First-principles data

1. alpha-quartz silicon(IV) oxide: PBEsol (remark: without LO-TO splitting) highest Γ-point phonon frequency 1140 cm-1; vs observed: highest zone-centre phonon = 1157 cm⁻¹ (1.5 K, infrared reflectivity fit)
2. SnSSe [#186]: PBE+D3 lowest ω_opt(Γ) (< 0 if imaginary) 23.15 cm-1
3. InBN₂ [#156], lattice fixed to that of GaBN₂: r²SCANh calculated minimum direct band gap 2.722 eV
4. PbSnSSe [#25], uniaxial strain ε = -1.5% along [001]: PET-OMat-S (machine-learned potential) energy relative to the unstrained structure 0.570 meV atom⁻¹, tension-positive uniaxial stress -0.452 GPa
5. CoFe [#65], under uniaxial strain of +4.5% in the [100] direction, other dimensions fixed: WC electronic DOS in a window of about ±0.2 eV centered on the Fermi energy 0.897 states/eV per atom, average band velocity magnitude at EF 3.652 10⁵ m/s, degree of spin polarisation around EF -63.40 %, largest local spin magnetic moment μ_spin 2.644 Bohr magnetons; vs observed: unstrained CoFe (Pm-3m): ordered moment = 2.8 μB (for Fe, ordered alloy, approximate, neutron diffraction and magnetization)
6. InBP₂ [#160], external pressure of 3 GPa: PBEsol unit-cell edge length a 3.567 Å, cell length c 18.74 Å, ρ 4.525 g/cm³, ⟨dNN⟩ 2.100 Å, shortest B nearest-neighbour distance 1.923 Å, maximum first-shell B–neighbour separation r_max 2.138 Å
7. sodium metaniobate [#161]: PBEsol stiffness matrix element C44 42.36 GPa, Voigt-Reuss-Hill Poisson ratio ν_VRH 0.301, polycrystalline longitudinal sound velocity 6.445 km s⁻¹, polycrystalline transverse sound velocity 3.436 km s⁻¹, θD from the mean sound velocity 500.3 K
8. Hf₃Zr₃C₂N₂ [#6], under biaxial strain of +0.8% in the (010) plane: LDA electronic DOS in a window of about ±0.2 eV centered on the Fermi energy 0.609 states/eV per atom, energy relative to the unstrained structure 2.327 meV atom⁻¹, mean in-plane stress (negative in compression) 3.351 GPa
9. Ga₃PAs₂ [#44]: GFN1-xTB (tight binding) energy relative to the ordered Pmn21 structure -4.244 meV atom⁻¹
10. Pb₃C₂Ge [#156]: r2SCAN electronic DOS in a window of about ±0.4 eV centered on the Fermi energy 0.217 states/eV per atom
11. Ba₂BiTaO₆ [#148], (0001)-plane biaxial strain: -3%, cell clamped out of plane: HSE06@PBE calculated minimum direct band gap 3.681 eV; vs observed: Ba2BiTaO6 (R-3): band gap = 3.2 eV (film, 40 nm, optical absorption)
12. HfW2CN2 [P3m1]: optB88-vdW electronic DOS in a window of about ±0.2 eV centered on the Fermi energy 0.439 states/eV per atom
13. Ti5SnN6 [C2/m]: PBE lowest ω_opt(Γ) (< 0 if imaginary) 126.5 cm-1
14. In5N2P3 [Cm]: TPSS electronic DOS in a window of about ±0.2 eV centered on the Fermi energy 0.089 states/eV per atom
15. SnSi₇C₈ [#6], under biaxial strain of +1.5% in the (001) plane: revPBE harmonic mean of the directional hole effective masses 0.674 mₑ
16. Cs2Ag2Br5I [Fmm2]: PBEsol calculated energy band gap 0.0 eV